{"formula": "ordered In0.5Ga0.25Al0.25N (010)", "sg": "No. 8", "case": "thickness t = 8.4 Å", "xc": "HSE06@PBE", "calculated energy band gap [eV]": 1.82}
{"formula": "TaW3", "sg": "Fm-3m", "case": "(110) surface, 9.0 Å film", "xc": "DFT-LDA", "calculated energy band gap [eV]": 0.00}
{"formula": "BiSbTe3", "sg": "C2/m", "case": "sheet, 2 layers", "xc": "PBE0@PBE", "calculated energy band gap [eV]": 1.18}
{"formula": "TaNb3P3N", "sg": "No. 6", "xc": "HSEsol", "calculated energy band gap [eV]": 0.00}
{"formula": "Bi2O2IBr", "sg": "Pmn21", "measured": "Bi2O2IBr (alloy, P4/nmm): band gap = 1.86 eV (optical absorption edge)", "xc": "r²SCAN", "calculated energy band gap [eV]": 2.44}
{"formula": "ordered In0.8Al0.2P0.6Sb0.4 (11-20)", "sg": "No. 160", "case": "thickness t = 8.6 Å", "xc": "PBE0", "calculated energy band gap [eV]": 2.27}
{"formula": "Cd2HgSTe2 (010)", "sg": "No. 44", "case": "thickness t = 4.5 Å", "xc": "HSE06@PBE", "calculated energy band gap [eV]": 1.87}
{"formula": "ordered Ga0.5Al0.5P0.5Sb0.5", "sg": "No. 156", "xc": "SCAN", "calculated energy band gap [eV]": 0.00}
{"formula": "HfZrSe4", "sg": "P2/c", "case": "sheet, 2 layers", "xc": "rev-vdW-DF2", "calculated energy band gap [eV]": 0.36}
{"formula": "alpha-aluminium hydride (11-20)", "case": "thickness t = 4.5 Å", "measured": "bulk AlH3 (R-3c): optical gap = 3.72 eV (powder, UV-vis diffuse reflectance absorption edge)", "xc": "PBEsol+D3(BJ)", "calculated energy band gap [eV]": 2.84}
{"formula": "ordered Rb0.5K0.5Cl (110)", "sg": "No. 123", "case": "thickness t = 12.5 Å", "xc": "HSEsol", "calculated energy band gap [eV]": 6.14}
{"formula": "rutile HfO2", "sg": "P42/mnm", "case": "(001) surface, 6.4 Å film", "measured": "bulk HfO2 (monoclinic, P21/c): band gap = 5.7 eV", "xc": "r²SCAN", "calculated energy band gap [eV]": 4.82}
{"formula": "ordered Cd0.5Zn0.5S", "sg": "No. 160", "xc": "PBE0@PBE", "calculated energy band gap [eV]": 2.95}
{"formula": "SiSn", "sg": "Fm-3m", "xc": "r²SCAN", "calculated energy band gap [eV]": 0.00}
{"formula": "In2GaAs3", "sg": "No. 156", "xc": "PBE+D3(BJ)", "calculated energy band gap [eV]": 0.00}
{"formula": "BaMg2P2 (11-20)", "sg": "No. 164", "case": "thickness t = 13.2 Å", "xc": "PBE0@PBE", "calculated energy band gap [eV]": 2.77}
{"formula": "CdZn2S3", "sg": "I-4m2", "xc": "HSE", "calculated energy band gap [eV]": 2.67}
{"formula": "titanium(II) sulfide (11-20)", "sg": "No. 187", "case": "thickness t = 9.8 Å", "xc": "DFT-LDA", "calculated energy band gap [eV]": 0.00}
{"formula": "Ga2AlAs3", "sg": "P3m1", "case": "(11-20) surface, 6.0 Å film", "xc": "HSE", "calculated energy band gap [eV]": 0.82}
{"formula": "orthorhombic tridymite (SiO2)", "sg": "C2221", "case": "(110) surface, 4.4 Å film", "measured": "bulk SiO2 (amorphous, fused silica): band gap = 9.0 eV (298 K)", "xc": "HSE06@PBE", "calculated energy band gap [eV]": 7.40}
{"formula": "ZnHfO3", "sg": "No. 161", "xc": "HSE06@PBE", "calculated energy band gap [eV]": 5.14}
{"formula": "Co3ZnF8", "sg": "No. 10", "xc": "HSEsol", "calculated energy band gap [eV]": 4.44}
{"formula": "tin(IV) selenide", "sg": "No. 227", "measured": "SnSe2 (phase not stated): band gap = 1.0 eV (single crystal, indirect, forbidden transitions, optical absorption)", "xc": "r²SCAN", "calculated energy band gap [eV]": 0.66}
{"formula": "massicot (lead monoxide)", "case": "2D sheet, number of layers: 2", "measured": "bulk PbO (massicot, Pbcm): band gap = 2.8 eV", "xc": "HSE03", "calculated energy band gap [eV]": 3.13}
{"formula": "Na2Te", "sg": "Pnma", "xc": "PBE0@PBE", "calculated energy band gap [eV]": 2.98}
{"formula": "Bi3As5", "sg": "R3m", "xc": "r2SCAN+D3(BJ)", "calculated energy band gap [eV]": 0.00}
{"formula": "CaMg2Sb2", "case": "film, in (0001) orientation,, thickness ~8 Å, Zn replacing the outermost Mg atoms", "xc": "HSE06@PBE", "calculated energy band gap [eV]": 0.90}
{"formula": "TaGeC2", "sg": "No. 186", "xc": "DFT-LDA", "calculated energy band gap [eV]": 0.00}
{"formula": "wurtzite boron monophosphide (10-10)", "case": "thickness t = 13.8 Å", "measured": "bulk BP (F-43m): band gap = 2.2 eV (powder, optical spectroscopy)", "xc": "HSE06@PBE", "calculated energy band gap [eV]": 1.25}
{"formula": "K2Na2OI2", "sg": "No. 139", "xc": "PBE0", "calculated energy band gap [eV]": 3.43}
{"formula": "β-GaS", "sg": "P63/mmc", "case": "sheet, 2 layers", "measured": "GaS (2H hexagonal, P63/mmc): band gap = 2.7 eV (few layers, 5 layers, spectroscopic imaging ellipsometry)", "xc": "DFT-LDA", "calculated energy band gap [eV]": 1.98}
{"formula": "Ta2O5", "sg": "Cmmm", "case": "(010) surface, 12.9 Å film", "measured": "Ta2O5 (phase not stated): band gap = 4.0 eV (n-type)", "xc": "HSE06@PBE", "calculated energy band gap [eV]": 2.82}